Simulation summary

With PBE+D3(BJ), we obtain for triclinic Bi1 Sb3 Se1 Te5 in P1 a volume per atom of 31 A^3/atom. Calculations on tetragonal Ba2 O6 Ti1 Zr1 in P4mm with rSCAN yield a volume per atom of 14 A^3/atom. Calculations on monoclinic Cd2 S8 Se1 Te1 Zn8 in Pm with PBEsol yield a volume per atom of 21 A^3/atom. With PBEsol+U, we obtain for monoclinic Hf2 Nb1 O8 Ti1 in C2/m a volume per atom of 12 A^3/atom. Calculations on PbBiFeZrO6 in Imm2 with r2SCAN yield a volume per atom of 14 A^3/atom. With r2SCAN, we obtain for monoclinic Al5 Co4 Ti3 in Pm a volume per atom of 13 A^3/atom. With LDA, we obtain for cubic Ag3 Na5 Se4 in P-43m a volume per atom of 22 A^3/atom. Calculations on chalcopyrite copper indium ditelluride with r2SCAN yield a volume per atom of 30 A^3/atom. Experimentally, CuInTe2 (I-42d) has a volume of 29.33 Å³/atom (diffraction). Calculations on monoclinic Ge1 Se6 Sn2 in C2/m with PET-OMat-S+D3(BJ) (machine-learned potential) yield a volume per atom of 24 A^3/atom. Calculations on trigonal Pb3 Se1 Te2 in P-3m1 with PBEsol yield a volume per atom of 32 A^3/atom. Calculations on tetragonal Al1 As8 Ga6 In1 in I-42m with PET-MAD-S 1.6 (machine-learned potential) yield a volume per atom of 23 A^3/atom. With MACE-MPA-0+D3(BJ) (machine-learned potential), we obtain for monoclinic germanium monophosphide (GeP) in C2/m a volume per atom of 21 A^3/atom. In the lab, it shows a volume of 20.75 Å³/atom (90 K, diffraction). Calculations on tetragonal Ge1 Pd1 Pt1 Si1 in P4mm with MACE-MPA-0 (machine-learned potential) yield a volume per atom of 15 A^3/atom. With SevenNet-0 (machine-learned potential), we obtain for triclinic Na4 O12 Sb3 Ta1 in P-1 a volume per atom of 12 A^3/atom. Calculations on WRuP2 in Pmn21 with PBEsol yield a volume per atom of 14 A^3/atom. With PBEsol, we obtain for trigonal Bi2 Mg2 Sr1 in P-3m1 a volume per atom of 31 A^3/atom. Calculations on pyrite-type tin(IV) oxide with PBE yield a volume per atom of 11 A^3/atom. Experiment gives SnO2 (P42/mnm) a volume of 11.97 Å³/atom (diffraction). Calculations on orthorhombic Hf1 O1 S7 Ti3 in Amm2 with WC yield a volume per atom of 19 A^3/atom. Calculations on zinc-blende InP in F-43m with LDA yield a volume per atom of 25 A^3/atom. When it is measured, the volume is 25.27 Å³/atom (diffraction). Calculations on BAl2InSb2As2 in Amm2 with r2SCAN yield a volume per atom of 25 A^3/atom. With MACE-MPA-0 (machine-learned potential), we obtain for LiTiO2 in I41/amd a volume per atom of 9 A^3/atom. With PBE, we obtain for rhombohedral lutetium orthoaluminate (LuAlO3) in R3c a volume per atom of 10 A^3/atom. With PBE, we obtain for Pd in Fm-3m a volume per atom of 15 A^3/atom. Measurements on Pd (Fm-3m) find a volume of 14.75 Å³/atom (diffraction). Calculations on monoclinic As1 In4 N3 in Cm with PET-OMAD-S (machine-learned potential) yield a volume per atom of 18 A^3/atom.